Simulation summary

Compound  Symmetry  System  measured  Functional  Result
In1 Sn1  P4/mmm, tetragonal  (3+3) SL  -  PBEsol  density of electronic states g(E) within roughly 0.4 eV on either side of the Fermi level 0.557 states/eV per atom
zirconium carbide (ZrC)  P6₃/mmc, hexagonal  -  -  WC  density of electronic states g(E) within roughly 0.4 eV on either side of the Fermi level 0.168 states/eV per atom
Al2 In4 N1 P1 Sb4  P-4m2, tetragonal  (1+1) SL  -  LDA  density of electronic states g(E) within roughly 0.4 eV on either side of the Fermi level 0.136 states/eV per atom
bcc molybdenum  -  -  plasma energy = 7.46 eV (Drude fit by eye to infrared optical constants); Mo (Im-3m): product of resistivity and mean free path = 7.7 10⁻¹⁶ Ω m² (film, 295 K, by Fuchs' model, Fuchs-Sondheimer fit of resistivity against thickness)  SCAN  density of electronic states g(E) within roughly 0.4 eV on either side of the Fermi level 0.579 states/eV per atom; direction-averaged Drude plasma frequency 8.769 eV; direction-averaged resistivity scaling figure of merit (ρ_0λ) 6.215 10⁻¹⁶ Ω m²
As1 Nb1 P1 Ta1  Imm2, orthorhombic  -  -  r2SCAN  density of electronic states g(E) within roughly 0.4 eV on either side of the Fermi level 0.210 states/eV per atom
Cr1 Fe1 Te2  Pmmn, orthorhombic  (2+2) SL  -  PBEsol  density of electronic states g(E) within roughly 0.4 eV on either side of the Fermi level 1.040 states/eV per atom; spin polarization near the Fermi level -26.98 %; largest local spin magnetic moment μ_spin 2.931 μ_B
MnCoPt2Pd2Ni2  Pmmm  1 + 1 superlattice  -  r2SCAN  density of electronic states g(E) within roughly 0.4 eV on either side of the Fermi level 0.681 states/eV per atom; spin polarization near the Fermi level -44.15 %; largest local spin magnetic moment μ_spin 3.948 μ_B
MgCuSn  F-43m  -  -  r2SCAN  density of electronic states g(E) within roughly 0.4 eV on either side of the Fermi level 0.328 states/eV per atom